{"formula": "chalcopyrite ZnGeP2", "xc": "r²SCAN", "remark": "the highest polar mode's", "TO phonon wavenumber at the Brillouin zone centre [cm⁻¹]": 394}
{"formula": "CsErZnSe3", "sg": "Cmcm", "xc": "SCAN", "formation energy from the elements [eV/atom]": -1.59}
{"formula": "CuAl2-type Fe2B", "xc": "LAK", "formation energy from the elements [eV/atom]": -0.12, "observed": "formation enthalpy -17 kcal/mol (298 K)"}
{"formula": "ZrIrSn", "sg": "P-62c", "xc": "r²SCAN+D4", "cell volume per atom [Å^3/atom]": 19.1, "observed": "ZrIrSn (P-62m): volume 18.88 Å³/atom (diffraction)"}
{"formula": "Bi3(TeO6)(BO3)", "sg": "P6_3", "xc": "PBE+D3", "cell volume per atom [Å^3/atom]": 14.1, "observed": "volume 13.97 Å³/atom (293 K, diffraction)"}
{"formula": "RbTbSe2", "sg": "R-3m", "case": "on the r2SCAN+rVV10 structure", "xc": "r²SCAN+rVV10 with independent particles and HSE06's gap, where absorption reaches 1 per μm", "remark": "by direct transitions alone, 0.81 eV above the indirect gap; 4f levels left out", "computed opt. band gap [eV]": 3.50}
{"formula": "tetragonal TiBe12", "xc": "r²SCAN0", "a-axis lattice constant [Å]": 7.317, "lattice constant c [Å]": 4.123, "observed": "a = 7.35, c = 4.19 Å (D2b, alternative cell to larger D2a cell)"}
{"formula": "ThRh3", "sg": "Pm-3m", "xc": "PBE0", "cell volume per atom [Å^3/atom]": 17.1, "observed": "volume 18.17 Å³/atom (diffraction)"}
{"formula": "skutterudite CoSb3", "xc": "PBE+D3", "cell volume per atom [Å^3/atom]": 22.8, "observed": "volume 23.05 Å³/atom (diffraction)"}
{"formula": "CaIrO3", "sg": "Cmcm", "xc": "rev-vdW-DF2", "formation energy from the elements [eV/atom]": -1.87}
{"formula": "Heusler Ni2VSn", "xc": "revPBE", "remark": "in its own antiferromagnetic order", "total magnetic moment per atom [μB per atom]": 0.00}
{"formula": "tetragonal Mn2B", "xc": "optB88-vdW", "μ_spin(Mn) [Bohr magnetons]": 1.13, "μ_spin(B) [Bohr magnetons]": 0.00}